First-principles data

We ran SevenNet-l3i5 (machine-learned potential) on Zn5STe4 [R3m] and found that its elastic constant C44 is 18.01 GPa, its Poisson's ratio (Hill average) is 0.319, its longitudinal speed of sound in a polycrystal is 3.765 km/s, its transverse speed of sound in a polycrystal is 1.941 km/s and its elastic Debye temperature is 213.8 K.
When unstrained GaSe (hexagonal, P63/mmc) is measured, the electronic permittivity is 5.76 (along c). When unstrained GaSe (phase not stated) is measured, the refractive index is 3 (at 514 nm). We ran PBE+D3(BJ) on beta-GaSe [P63/mmc] (+2.25% shear strain between [1-100] and [0001]) (remark: doubtful) and found that its mean electronic relative permittivity is 7.911 and its long-wavelength refractive index (mean over directions) is 2.813.
As measured, unstrained InP (zincblende, F-43m) has an electron mass of 0.077 m_e (300 K). When zinc blende indium monophosphide (uniaxial strain ∥ [110]: +1.5%, transverse dimensions constant) is calculated with RPBE, the mean electron effective mass is 0.05 electron masses.
When Zn3InAlO6 [No. 160] (+0.5% biaxial strain parallel to (0001)) is calculated with PBEsol, the volume is 11.5 Å³ per atom.
We ran PBE on La2FeScO6 [No. 148] and found that its volume is 12.6 Å³ per atom.
Experimentally, ZrO2 (tetragonal, P42/nmc) has a refractive index of 2.05 (film, visible region, approximate). Experimentally, unstrained ZrO2 (tetragonal, P42/nmc) has an electronic permittivity of 4.9 (orientation average). When t-zirconium(IV) oxide (+3% strain applied along the [110] axis) is calculated with PBEsol, the lowest optical phonon at the zone centre (negative if imaginary) is 77.23 cm⁻¹, the mean electronic relative permittivity is 5.618 and the long-wavelength refractive index (mean over directions) is 2.370.
We ran PBEsol on ordered GaP0.5As0.5 [No. 216] and found that its energy relative to the P-4m2 order is 1.711 meV/atom.
We ran PBE on tetragonal barium dicarbide and found that its static dielectric constant is 12.1.
When Y2ScAsN4 [No. 25] (at a pressure of 2 GPa) is calculated with PBE, the lattice constant a is 3.916 Å, the lattice constant b is 4.741 Å, the lattice constant c is 6.624 Å, the density is 4.776 g/cm³, the mean distance to the nearest neighbour is 2.198 Å and the shortest distance from N to its first shell of neighbours is 2.157 Å.
We ran PBE on LiLaGeP2 [No. 47] and found that its formation energy is -0.75 eV per atom.
When unstrained TiO2 (anatase, I41/amd) is measured, the highest zone-centre phonon is 639 cm⁻¹ (powder, Raman). We ran PET-OMat-S (machine-learned potential) on anatase TiO2 [I41/amd] (-3% biaxial strain in the (110) plane, other dimensions held) (remark: without LO-TO splitting) and found that its highest zone-center phonon frequency is 672 cm⁻¹.
Experimentally, unstrained GeBi4Te7 (P-3m1) has a band gap of 0.21 eV (powder, temperature dependence of resistivity in the intrinsic region). When GeBi4Te7 [P-3m1] (-1.5% uniaxial strain along [0001]) is calculated with HSE06, the computed band gap is 0.64 eV.
When YTaC2 [No. 166] is calculated with PBEsol, the bulk modulus is 225 GPa.
When Hf5Ga3 [No. 193] (+2.4% biaxial (0001) strain at constant perpendicular cell length) is calculated with PBEsol, the computed band gap is 0.00 eV.
We ran PBE on WVN2 [P-3m1] and found that its density is 11.51 g/cm³, its mean distance to the nearest neighbour is 2.110 Å, its lattice constant a is 2.812 Å, its lattice constant c is 5.536 Å and its mean distance from the V site to its 6 nearest neighbours is 2.085 Å.
When NbW2Mo [No. 99] is calculated with PET-OMat-S (machine-learned potential), the formation energy is -0.06 eV per atom.
We ran PET-OMAD-S (machine-learned potential) on molybdenum diboride [No. 194] and found that its lowest optical phonon at the zone centre (negative if imaginary) is 114.6 cm⁻¹.
We ran LDA on SnSi5 [I-4m2] and found that its lowest optical phonon at the zone centre (negative if imaginary) is 88.87 cm⁻¹.
When Ti2Sn3O10 [No. 113] is calculated with MACE-MPA-0 (machine-learned potential), the formation energy is -2.35 eV per atom.
We ran PBE+D3(BJ) on BC8 elemental tin and found that its density of states within about 0.2 eV of the Fermi level is 0.270 states/eV per atom.
When HfWO5 [No. 6] (-3% biaxial strain parallel to (010)) is calculated with PBEsol, the lattice constant a is 3.763 Å, the lattice constant b is 3.803 Å, the lattice constant c is 6.348 Å, the density is 8.179 g/cm³, the mean distance to the nearest neighbour is 1.889 Å and the shortest distance from W to its first shell of neighbours is 1.774 Å.
When Fe5CoNi4 [No. 10] (-0.5% biaxial strain parallel to (001)) is calculated with MEAM (force field), the energy relative to the unstrained cell is 0.615 meV/atom and the mean in-plane stress, positive in tension is -1.727 GPa.
We ran r2SCAN on Ti8CN7 [No. 65] (+3% biaxial strain parallel to (001)) and found that its volume is 10.1 Å³ per atom.
When ordered MoSe1.5Te0.5 [No. 156] (-0.8% biaxial strain parallel to (0001)) is calculated with r2SCAN+rVV10, the hole mass (harmonic mean over directions) is 1.260 m_e.